Computed values

* ZrMnGe [P-62m], spins up-up-down: DFT (PBEsol) net spin moment 0.24 μ_B/atom
* ZrV3S5Te3 [No. 156]: rev-vdW-DF2 net spin moment 0.18 μ_B/atom
* MnPdSeS3 [No. 8], -0.8% uniaxial strain along [010]: r2SCAN+rVV10 net spin moment 0.49 μ_B/atom
* MnO2 [Pnnm], +1% biaxial strain in the (001) plane: DFT (PBEsol) net spin moment 0.00 μ_B/atom
* VSnS3Se [No. 46], -1% biaxial strain in the (001) plane: DFT (r2SCAN) net spin moment 0.18 μ_B/atom
* TiRuFeAl [No. 216]: DFT (PBEsol) net spin moment 0.19 μ_B/atom
* Co6Al2BC [No. 166]: DFT (r2SCAN) net spin moment 0.51 μ_B/atom
* IrCo [No. 221], on the lattice of IrAl: DFT (r2SCAN) net spin moment 1.67 μ_B/atom
* pyrochlore Lu2V2O7 [No. 227], spins alternating (001) planes: r2SCAN-L net spin moment 0.00 μ_B/atom; vs experiment: Lu2V2O7 (Fd-3m): net moment 0.176 μB/atom (at 5 K, by magnetisation measurements, on a polycrystal)
* UIn [P4/mmm]: PBEsol+SOC (remark: doubtful) net spin moment 0.74 μ_B/atom
* Ru2HfVN4 [No. 160]: DFT (r2SCAN) net spin moment 0.12 μ_B/atom
* Co4Ag3 [I4/mmm]: hybrid DFT (HSE06) net spin moment 1.11 μ_B/atom
* Sr2RuBiO6 [Fm-3m]: DFT (r2SCAN) net spin moment 0.30 μ_B/atom
* FeCoSi [No. 156]: MGGAC net spin moment 1.00 μ_B/atom
* MoCrPt6 [P4/mmm], +2% biaxial strain in the (100) plane: DFT (r2SCAN) net spin moment 0.58 μ_B/atom
* Ta5Mn4Co [No. 123]: DFT (r2SCAN) net spin moment 0.17 μ_B/atom
* Co4FePtNi12 [No. 2], +1% uniaxial strain along [100]: DFT (PBEsol) net spin moment 0.97 μ_B/atom
* CoRuAl [No. 156], on the lattice of CoAgAl: DFT (LDA) net spin moment 0.51 μ_B/atom
* Co9AgCu2 [No. 2]: hybrid DFT (HSE06) net spin moment 1.43 μ_B/atom
* NdCuPb [No. 194]: hybrid DFT (HSE06) (remark: not the ground state) net spin moment 1.02 μ_B/atom
* Y2CoCrO6 [R-3]: vdW-DF-cx net spin moment 0.30 μ_B/atom
* Gd3SnC [Pm-3m]: optPBE-vdW net spin moment 4.28 μ_B/atom
* Co2PtNi [No. 47]: DFT (PBEsol) net spin moment 1.13 μ_B/atom
* MnRu5Ga4 [No. 123]: DFT (PBEsol) net spin moment 0.21 μ_B/atom
* Co6PtNi [No. 12]: BEEF-vdW net spin moment 1.39 μ_B/atom
* MnFeGe2 [No. 123], -1.5% biaxial strain in the (100) plane: DFT (r2SCAN) (remark: doubtful: this method may have relaxed the cell to another structure than the given one) net spin moment 1.50 μ_B/atom
* MnFe14Si [No. 65], +0.75% uniaxial strain along [100]: DFT (r2SCAN) net spin moment 2.25 μ_B/atom
* Ba2CoPtN [No. 123], at 4 GPa: hybrid DFT (HSE06) net spin moment 0.00 μ_B/atom
* CrNi [No. 123]: DFT (LDA) net spin moment 0.00 μ_B/atom
* Cu2MoCl6 [No. 148]: SOGGA net spin moment 0.22 μ_B/atom
* Dy3Ag3Si2Ge [No. 189]: PBEsol+SOC net spin moment 1.57 μ_B/atom
* RbFeO6I [No. 149], at 5 GPa: M08-SO net spin moment 0.22 μ_B/atom